WC run on Al₂CaO₅Pb (space group #8) (remark: doubtful: it includes the strain energy of another functional's geometry) finished: heat of formation = -2.58 eV atom⁻¹
PBEsol run on AlNaSe₂ (space group #122) finished: C44 = 17.03 GPa
HSE06 run on ordered Zr₀.₅Ti₀.₅Pd (space group #123), under biaxial strain of -1.5% in the (001) plane, other dimensions fixed finished: theoretical band gap = 0.00 eV
PBEsol run on AuInSTe (space group #160) (remark: doubtful) finished: Fermi velocity averaged over the Fermi surface = 3.540 10⁵ m/s
PBEsol run on YAl5As5Se (space group P1) finished: density of states N(E) averaged over approximately E_F ± 0.4 eV = 0.190 states/eV per atom
SCAN run on Ti (space group P6/mmm) finished: volume = 16.9 Å³/atom [measured: Ti (P63/mmc): volume = 17.66 Å³/atom (diffraction)]
PBEsol run on Ag3PS4 (space group P-43m) finished: volume = 20.9 Å³/atom [measured: Ag3PS4 (Pmn21): volume = 21.32 Å³/atom (diffraction)]
PBEsol run on NaAlSiO4 (space group C2) finished: heat of formation = -2.77 eV atom⁻¹ [measured: NaAlSiO4 (nepheline, P63): formation enthalpy = -2095.1 kJ/mol (298 K)]
GW (G₀W₀@r2SCAN) run on zinc hexafluorotitanate (ZnTiF₆) (space group #225), at p = 4 GPa finished: theoretical band gap = 8.67 eV
rVV10 run on 1T-silicon ditelluride (space group #164) finished: volume = 28.7 Å³/atom
PBEsol+DMFT run on MoSe₄Sn (space group #109) finished: largest lasting magnetic moment of any d shell in the paramagnetic regime = 0.625 μ_B, maximum short-time (τ = 0) d-shell moment = 1.893 μ_B, mass enhancement factor = 1.373
MACE-MPA-0 (machine-learned potential) run on Cr₃N₄Nb₄W (space group #38), -0.5% strain applied along the [100] axis finished: strain energy = 0.278 meV per atom, axial stress under uniaxial loading (tensile positive) = -1.544 GPa